Simulation summary

formula & space group & expt. & method & remark & result \\
\hline
FeCmO3 & Pnma & - & r²SCAN+U & - & largest atomic moment 6.37 μB; magnetisation 0.00 T; lead of parallel spins over the best other order -137 meV per magnetic atom \\
Ti3Fe3BeGe2 & P-62m & - & r2SCAN & - & largest atomic moment 2.24 μB; magnetisation 0.00 T; size of the spin polarisation at Fermi level 0.0 %; lead of parallel spins over the best other order -5.8 meV per magnetic atom \\
sodium manganese phosphate & R-3 & - & r²SCAN+U & - & largest atomic moment 4.21 μB; magnetisation 0.00 T; lead of parallel spins over the best other order -79 meV per magnetic atom \\
AgMnCl3 & P6322 & - & r²SCAN+rVV10 & - & largest atomic moment 4.43 μB; magnetisation 0.00 T; lead of parallel spins over the best other order -44 meV per magnetic atom \\
Ba3Co3O8 & P21/m & - & r²SCAN+U & - & largest atomic moment 2.88 μB; magnetisation 0.00 T; lead of parallel spins over the best other order -192 meV per magnetic atom \\
Ca2MnTcO6 & P21/m & - & r²SCAN+U & the magnetic order is undecided & largest atomic moment 3.03 μB; magnetisation 0.33 T; size of the spin polarisation at Fermi level 26 %; lead of parallel spins over the best other order -39.6 meV per magnetic atom \\
Ca2FeO3Cl & P4/nmm & ordered moment = 3.89 μB (for Fe, at 4 K, by neutron diffraction, on a powder) & PBE & - & largest atomic moment 3.27 μB; magnetisation 0.00 T; lead of parallel spins over the best other order -259 meV per magnetic atom \\
ThUBiN & P4/nmm & - & r2SCAN & - & largest atomic moment 2.21 μB; magnetisation 0.00 T; size of the spin polarisation at Fermi level 0.0 %; lead of parallel spins over the best other order -7 meV per magnetic atom \\